When C8H6N2O2Te4 [P-1, No. 2] (-3% (010) biaxial strain) is calculated with r2SCAN+D3(BJ), the average volume per atom is 14 Å^3/atom.
When Nb3WAl2C2 [P3m1, No. 156] is calculated with r2SCAN, the average volume per atom is 14 Å^3/atom.
We ran r2SCAN on Y4Ir3Au [P4/mmm] (at 6 GPa) and found that its average volume per atom is 20 Å^3/atom.
When HgAsP [C2] (-3.6% uniaxial strain along [010]) is calculated with PBEsol, the average volume per atom is 22 Å^3/atom.
We ran PBEsol on SrSnO3 [Imma, No. 74] (P = 5 GPa) and found that its average volume per atom is 13 Å^3/atom. Experiment gives SrSnO3 (Pnma) at ambient pressure a volume of 13.13 Å³/atom (diffraction).
When Hf3Sc3Ru4Ir2 [P4/mmm, No. 123] is calculated with r2SCAN, the average volume per atom is 17 Å^3/atom.
We ran Tersoff (force field) on GeSi13 [Cm, No. 8] (P = 1 GPa) and found that its average volume per atom is 20 Å^3/atom.
We ran r2SCAN on ZrRuFeSn [F-43m, No. 216] and found that its average volume per atom is 16 Å^3/atom.
When TaNiPt [C2/m] (+2% biaxial strain in the (001) plane) is calculated with PBEsol, the average volume per atom is 15 Å^3/atom.
We ran PBEsol on CsEuTe2 [P63/mmc] and found that its average volume per atom is 40 Å^3/atom.
When Pt2ZnGe2 [P-3m1, No. 164] is calculated with r2SCAN, the average volume per atom is 17 Å^3/atom.
When YCo [Cmcm, No. 63] ([100] axis strained uniaxially by -2%) is calculated with PBEsol, the average volume per atom is 19 Å^3/atom.
We ran PBEsol on AgIn2BiSe2 [I-4m2, No. 119] and found that its average volume per atom is 31 Å^3/atom.
When CeCoNiAs2 [P4/nmm, No. 129] is calculated with PBEsol, the average volume per atom is 16 Å^3/atom.
We ran PBEsol on Cu2CaGeS2Te2 [P1, No. 1] and found that its average volume per atom is 23 Å^3/atom.
When Pt3Cu2 [R-3m, No. 166] is calculated with r2SCAN, the average volume per atom is 14 Å^3/atom.